First-principles data

With PBEsol, we obtain for ZrAl (P4/mmm) ([001] axis strained uniaxially by -1.6%) a volume per atom of 18.6 Å3/atom. Calculations on PbTiO<sub>3</sub> (R3m) ([0001] axis strained uniaxially by +2%) with PBEsol yield a volume per atom of 12.5 Å3/atom. When unstrained PbTiO3 (P4mm) is measured, the volume is 12.66 Å³/atom (90 K, diffraction).